Computed values

Calculations on Pb2ZnS2Se (P3m1) with PET-OMAD-S (machine-learned potential) yield a frequency of the lowest Γ-point optical mode (negative values denote imaginary frequencies) of 40.06 cm-1.
With DFT (PBEsol), we obtain for NaPb (P4/mmm) (remark: doubtful) a mean Fermi speed of 10.67 10⁵ m/s.
Experimentally, PbTiO3 (P4mm) has an electronic permittivity of 6.25 and a refractive index of 2.668 (ceramic, at 633 nm, 300 K, ellipsometry). With DFT (PBE), we obtain for tetragonal PbTiO3 (P4mm) a frequency of the lowest Γ-point optical mode (negative values denote imaginary frequencies) of 94.90 cm-1, a ⟨ε∞⟩ of 6.148 and a directionally averaged long-wavelength refractive index of 2.479.
Calculations on Sc2TaNbO8 (P2) (+1.2% uniaxial strain along [100]) with DFT-LDA (remark: doubtful) yield an electron effective mass of 1.98 m_e.
Calculations on NaVS2 (P-3m1) with MACE-MPA-0 (machine-learned potential) yield an energy relative to the R3m phase of -8.90 meV/atom.
Calculations on SbAs (Pm-3m) with PET-OMAD-S (machine-learned potential) yield a formation energy from the elements of 0.27 eV atom⁻¹.
With PET-OMat-S (machine-learned potential), we obtain for Al2GeSiO7 (Cm) (-2.25% biaxial strain in the (001) plane) an atomic volume of 10.5 A^3/atom.
With DFT (PBEsol), we obtain for pyrite-type CdS2 (under uniaxial strain of +3% in the [111] direction, other dimensions fixed) a calculated band gap of 1.01 eV.
Measurements on HfO2 (monoclinic, P21/c) find a band gap of 6.0 eV (approximate). With GW (G₀W₀@PBE), we obtain for rutile HfO2 (P42/mnm) a calculated band gap of 5.65 eV.
With r2SCAN meta-GGA, we obtain for ordered Mg0.5Zn0.5Se (R3m) (at 1.5 GPa) an atomic volume of 23.8 A^3/atom.
With SevenNet-0+D3(BJ) (machine-learned potential), we obtain for tetragonal SrHfO3 an atomic volume of 13.7 A^3/atom.
Calculations on ordered CdS0.75Se0.25 (R3m) (ε_biax = -1% in the (0001) plane) with Stillinger-Weber (force field) yield an atomic volume of 25.1 A^3/atom.
Calculations on AgCu2Sn (F-43m) with r2SCAN meta-GGA (remark: doubtful: it includes the strain energy of another functional's geometry) yield a formation energy from the elements of 0.18 eV atom⁻¹.
With DFT-LDA, we obtain for a sheet of MoReS4 a lattice parameter a of 3.061 Å, a b of 5.411 Å, a ⟨dNN⟩ of 2.366 Å, a thickness between the outermost atoms of 3.289 Å, a shortest bond length from Re to its first coordination sphere of 2.350 Å and a longest Re bond length in the first coordination shell of 2.381 Å.
With PBE+D3(BJ), we obtain for MoSeS (C2/m) (ε_biax = +1% in the (100) plane) a hole effective mass mh* harmonically averaged over directions of 0.775 m_e, a strain energy of 2.618 meV/atom and an average in-plane stress (tensile positive) of 2.394 GPa.
With DFT (PBE), we obtain for CoAl2 (P-3m1) (spins ferromagnetic) a density of states within about 0.4 eV of the Fermi energy of 0.640 states/eV per atom, a spin polarization ratio near the Fermi energy of -16.98 % and a max. atomic spin moment ms of 0.602 Bohr magnetons.